Computed values

MS2 run on wurtzite CuH finished: single-crystal elastic constant C33 = 169 GPa, single-crystal elastic constant C44 = 34.2 GPa, single-crystal elastic constant C66 = 33.2 GPa
HSE06+D3 run on zincblende BP finished: isotropic shear modulus = 182 GPa, E_iso = 409 GPa, effective isotropic Poisson ratio = 0.125, single-crystal elastic constant C11 = 378 GPa, single-crystal elastic constant C12 = 83.7 GPa, single-crystal elastic constant C13 = 83.7 GPa [experimental value: shear modulus = 136 GPa, Young's modulus = 362 GPa (polycrystal, nanoindentation), Poisson's ratio = 0.19, C11 = 315 GPa (293 K), C12 = 100 GPa (293 K)]
revPBE run on monoclinic GaBr3 (P21/c, no. 14) (remark: it relaxed far from the starting structure) finished: enthalpy of formation = -0.89 eV per atom [experimental value: GaBr3 (phase not stated): formation enthalpy = -92.4 kcal/mol (298 K)]
vdW-DF2 run on cubic Rb2TeBr6 finished: cell parameter a = 11.070 Å [experimental value: a = 10.713 Å (X-ray diffraction)]
PBEsol, at 300 K with vibrations, on the crystal relaxed again in that run on powellite (CaMoO4) finished: V/N = 13.0 Å^3/atom [experimental value: volume = 12.99 Å³/atom (298 K, diffraction)]
optB88-vdW run on beta-pyrochlore KOs2O6 finished: V/N = 14.6 Å^3/atom [experimental value: volume = 14.25 Å³/atom (diffraction)]
DFT (PBEsol) run on orthorhombic BaFe2Se3 (Pnma, no. 62) finished: V/N = 22.4 Å^3/atom [experimental value: volume = 24.50 Å³/atom (5 K, diffraction)]
PET-OMATPES (a learned potential that was trained on r2SCAN), at its own relaxed structure and not DFT's run on SeCl4 (C2/c) finished: V/N = 28.3 Å^3/atom [experimental value: volume = 27.18 Å³/atom (diffraction)]